At the r²SCAN level, GaBiSSe3 (space group P1) (remark: without LO-TO splitting) shows a highest optical phonon frequency at Γ of 356 cm-1.
According to MACE-MPA-0 (machine-learned potential), CaO3 (space group Aea2) (remark: without LO-TO splitting) has a highest optical phonon frequency at Γ of 869 cm-1.
At the MACE-MPA-0 (machine-learned potential) level, Pt2NiGa (space group P4/mmm) (+6.75% shear strain between [001] and [100]) (remark: without LO-TO splitting) shows a highest optical phonon frequency at Γ of 226 cm-1.
At the PBEsol level, Ca6Se3O2 (space group No. 12) (-0.5% (001) biaxial strain) (remark: without LO-TO splitting) shows a highest optical phonon frequency at Γ of 305 cm-1.
According to PBEsol, RuPdSi2 (space group No. 123) (remark: without LO-TO splitting) has a highest optical phonon frequency at Γ of 406 cm-1.
In experiments on unstrained Si (diamond cubic, Fd-3m), the highest zone-centre phonon is 520 cm⁻¹ (single crystal, micro-Raman). At the r²SCAN level, BC8 elemental silicon (+3% [001] uniaxial strain) (remark: without LO-TO splitting) shows a highest optical phonon frequency at Γ of 453 cm-1.
According to PET-OMat-S (machine-learned potential), Ga2Al5As2Sb5 (space group R3m) (+1.2% uniaxial strain along [0001]) (remark: without LO-TO splitting) has a highest optical phonon frequency at Γ of 342 cm-1.
According to PET-OMat-S (machine-learned potential), TaB2 (tantalum diboride) (space group No. 194) (remark: without LO-TO splitting) has a highest optical phonon frequency at Γ of 872 cm-1.
According to CAM-B3LYP, monoclinic silver(I) carbonate (remark: doubtful: it relaxed to a cell whose proportions differ from the given one's by over 8%; without LO-TO splitting) has a highest optical phonon frequency at Γ of 1564 cm-1.
At the LDA level, PdCuSn2 (space group No. 225) (remark: without LO-TO splitting) shows a highest optical phonon frequency at Γ of 116 cm-1.
At the PET-OMat-S (machine-learned potential) level, Y3AsS2 (space group No. 164) (remark: without LO-TO splitting) shows a highest optical phonon frequency at Γ of 266 cm-1.
At the PBEsol level, WNb6Pd (space group No. 139) (remark: without LO-TO splitting) shows a highest optical phonon frequency at Γ of 240 cm-1.
According to HSE06+D3, Bi2OS2 (space group No. 129) (+6.75% [001]/[100] shear strain) (remark: without LO-TO splitting) has a highest optical phonon frequency at Γ of 499 cm-1.
According to HSE06, In3AlSb4 (space group No. 121) (remark: without LO-TO splitting) has a highest optical phonon frequency at Γ of 303 cm-1.
According to PET-OMat-S (machine-learned potential), CuAgAl2Se2Te2 (space group P1) (remark: without LO-TO splitting) has a highest optical phonon frequency at Γ of 335 cm-1.
At the r²SCAN+D3(BJ) level, ZrHfSe2Te2 (space group No. 10) (remark: without LO-TO splitting) shows a highest optical phonon frequency at Γ of 230 cm-1.
At the rVV10 level, ZrTi2SSe5 (space group No. 156) (at the lattice parameters of ZrSn2SSe5) (remark: without LO-TO splitting) shows a highest optical phonon frequency at Γ of 280 cm-1.
At the PBEsol level, AlAu2Cu9 (space group No. 164) (remark: without LO-TO splitting) shows a highest optical phonon frequency at Γ of 298 cm-1.
According to r²SCAN, Al2NP (space group No. 31) (at 12 GPa) (remark: without LO-TO splitting) has a highest optical phonon frequency at Γ of 698 cm-1.
According to rVV10, HfZrTiS6 (space group No. 156) (+0.75% [11-20] uniaxial strain) (remark: without LO-TO splitting) has a highest optical phonon frequency at Γ of 344 cm-1.
At the r²SCAN+D3(BJ) level, Hf2Se3Te (space group No. 8) (at 8 GPa) (remark: without LO-TO splitting) shows a highest optical phonon frequency at Γ of 234 cm-1.
According to r²SCAN+D3(BJ), Pt3SSe5 (space group P3m1) (remark: without LO-TO splitting) has a highest optical phonon frequency at Γ of 317 cm-1.
As measured, InGaP2 (alloy, F-43m) at ambient pressure has a highest zone-centre phonon of 372 cm⁻¹ (infrared transmission). According to N12, InGaP2 (space group Cmmm) (at 1.5 GPa) (remark: without LO-TO splitting) has a highest optical phonon frequency at Γ of 397 cm-1.
At the PET-MAD-S 1.6+D3(BJ) (machine-learned potential) level, hydrogen bromide phase III (remark: without LO-TO splitting) shows a highest optical phonon frequency at Γ of 2329 cm-1.
According to HSE06, CaMnCr4Se8 (space group No. 216) (+1% [111] uniaxial strain) (remark: without LO-TO splitting) has a highest optical phonon frequency at Γ of 291 cm-1.
According to PET-OMat-S (machine-learned potential), Sc6Au4AlIn (space group I4/mmm) (remark: without LO-TO splitting) has a highest optical phonon frequency at Γ of 269 cm-1.
According to PBEsol, CaRuN (space group No. 131) (remark: without LO-TO splitting) has a highest optical phonon frequency at Γ of 754 cm-1.
According to PBEsol, Ti3Si4C7 (space group No. 160) (remark: without LO-TO splitting) has a highest optical phonon frequency at Γ of 847 cm-1.
According to SevenNet-0 (machine-learned potential), Sb2CrO2Te3 (space group No. 139) (at the lattice parameters of Sb2CrO2Se3) (remark: without LO-TO splitting) has a highest optical phonon frequency at Γ of 400 cm-1.
At the HSE06 level, W5Ag (space group Cmmm) (+1% biaxial strain in the (001) plane) (remark: without LO-TO splitting) shows a highest optical phonon frequency at Γ of 209 cm-1.
According to MACE-MPA-0+D3(BJ) (machine-learned potential), Be2CdHgS4 (space group No. 82) (remark: without LO-TO splitting) has a highest optical phonon frequency at Γ of 498 cm-1.
According to r²SCAN, AgYSSe (space group No. 160) (remark: without LO-TO splitting) has a highest optical phonon frequency at Γ of 242 cm-1.